crystal  space group  system  theory  remark  result  expt.
solid solution of 50 mol% SnSe in SnS, Na-doped at a level of 10^19 cm⁻³, after growth at 700 °C with anion share 1  -  -  VASP (PBEsol with hybrid band edges)  -  log10 of the hole concentration in cm⁻³ 19.83; log10 of the compensating charge density in e/cm³ 15.19; supersaturation (μ − μ_sat) -0.478 eV  -
SrScSb  I4/mmm, no. 139  -  r2SCAN+rVV10  the magnetic order is undecided  largest local moment 0.50 μ_B; volume magnetization μ_0M 0.10 T; Fermi-level spin polarization magnitude 49 %; E(lowest non-FM order) − E(FM) 2 meV per magnetic atom  -
Na2BaMg(PO4)2  P-3, no. 147  -  r2SCAN  -  mean atomic volume 12.1 Å^3/atom  volume 12.17 Å³/atom (diffraction)
HoRh2Ge2  I4/mmm, no. 139  -  r2SCAN  4f levels left out  calculated band gap 0.00 eV  -
Ca2Ni6In  I41/amd, no. 141  -  r2SCAN  -  density ρ 6.98 g/cc; E_hull (compound itself excluded from the hull) 31 meV per atom; energy of cohesion 3.98 eV/atom; DOS(E_F) 0.58 per eV per atom  -
D023-ZrGa3(110) surface  -  -  r2SCAN  -  γ_surf 1.30 J m-2  -
ZnTe, doped with 10^16.3 cm⁻³ Li and 10^20.7 cm⁻³ S, grown at 770 °C with anion share 0.96  -  -  VASP (PBEsol)  -  log10 of the hole concentration in cm⁻³ 18.93; log10 of the compensating charge density in e/cm³ 12.89; supersaturation (μ − μ_sat) 0.0545 eV  -
BaAuSn(101) surface  Pnma, no. 62  -  r2SCAN  -  γ_surf 0.40 J m-2  -
CaZn2As2  P-3m1, no. 164  gap: HSE06, wavelength: 589, thickness: 500  r2SCAN+rVV10 with independent particles and HSE06's gap, at long wavelengths  -  n(0) (IPA) 3.20; independent-particle birefringence Δn in the long-wavelength limit 0.034  -
IrPS  P21/c  -  HSE06  -  HSE06 band gap 0.00 eV  -
33 nm Si with [As] = 3×10²⁰ cm⁻³ on a background of [B] = 5×10¹⁸ cm⁻³ (anneal: 1250 °C, 0.0056 s, interstitial multiplier 5)  -  -  r2SCAN solubility by mass action in a pair-diffusion simulation  -  electrically active impurity concentration at the surface 22.2 10¹⁹ cm⁻³  -
Ba3WO6  Fm-3m, no. 225  -  HSE06  -  calculated smallest direct gap 4.13 eV  -
CsZr2Ga2Te2  I4/mmm  -  r2SCAN+rVV10  -  mean atomic volume 26.0 Å^3/atom  -
GaAs doped to 10^16.4 cm⁻³ with beryllium, grown at 500 °C in 10^−1 bar of hydrogen with the anion chemical potential a fraction 0.5 of the way from the anion-poor to the anion-rich limit, and subsequently annealed at 400 °C  -  -  Ours   (r2SCAN)  an upper limit  log10 of the compensating charge density in e/cm³ 12  -
AcThSi4  P6/mmm  -  r2SCAN+rVV10  -  E_f -0.61 eV/atom  -
CdGaI3(0001) surface  P-31m, no. 162  -  r2SCAN+rVV10  -  ionization potential 4.97 eV  -
CsCuAu2S2  P-31m, no. 162  hydrogen interstitial defect (H_i)  the study of a defect (r2SCAN+rVV10, against HSE06's band edges)  -  mid-gap defect formation energy in the most favourable chemical-potential limit 1.98 eV; E_f(H_i⁺, E_F = E_VBM) 1.07 eV  -
Li2WN2  P63/mmc  -  r2SCAN  -  density ρ 8.62 g/cc; energy of cohesion 4.95 eV/atom  -
CdI2-type MgI2(0001) surface  -  -  r2SCAN+rVV10  -  ionization potential 6.71 eV  -
Hf5AlGe3  P63/mcm, no. 193  -  r2SCAN  -  density ρ 11.43 g/cc; E_hull (compound itself excluded from the hull) 121 meV per atom; energy of cohesion 5.82 eV/atom; DOS(E_F) 0.57 per eV per atom  -
CuAlS2  Pmc21  -  r2SCAN+rVV10  -  magnetic moment 0.00 μB/atom  -
AcCuSi3(112) surface  I4mm, no. 107  -  r2SCAN  -  γ_surf 0.82 J m-2  -
BeZr6Cl12  R-3, no. 148  -  HSE06  -  calculated band gap 1.66 eV  -
Mo5P4S  Amm2  -  r2SCAN  -  density ρ 7.31 g/cc; energy of cohesion 5.10 eV/atom; DOS(E_F) 0.329 per eV per atom  -
H3C–Si–Si–CH3 surface dimer under +2% strain  -  -  VASP (PBE, initial state)  -  Si 2p core-level shift of the right atom 0.03 eV  -
BaRh2  P4332  -  r2SCAN  -  mean atomic volume 25.1 Å^3/atom  -
LiRhF4  P21/c, no. 14  -  HSE06  -  calculated band gap 3.07 eV  -
junction in Si obtained by diffusing P from a 20 nm surface layer at 1×10²¹ cm⁻³ into a substrate with 1×10¹⁸ cm⁻³ B for 0.0054 s at 1250 °C with 0.6 times as many interstitials  -  -  Ours   (PBEsol)  -  advance of the dopant front during drive-in 8.46 nm; sheet resistance 203 Ω/sq; inverse slope of the doping profile at the junction 0.896 nm/decade; electrically active impurity concentration at the surface 42.6 10¹⁹ cm⁻³  -
KYb3Si5  Cmcm  -  r2SCAN+rVV10  -  mean atomic volume 22.3 Å^3/atom  -
Ga impurity in Ag at 415 °C and −1.2 GPa  -  -  PBEsol barriers and modes in the five-frequency model  positive pressure is hydrostatic tension  log₁₀ solute diffusivity (cm²/s) -14.30  -
KSc2F7(110) surface  Cmmm, no. 65  -  r2SCAN  -  γ_surf 0.37 J m-2  -
SnSe (dopant: Na, doping density: 10^19.65/cm³, growth: 700 °C at anion share 1)  -  -  VASP (PBEsol with hybrid band edges)  in holes, at the solubility limit  log10 doping limit (cm⁻³) 20.44  -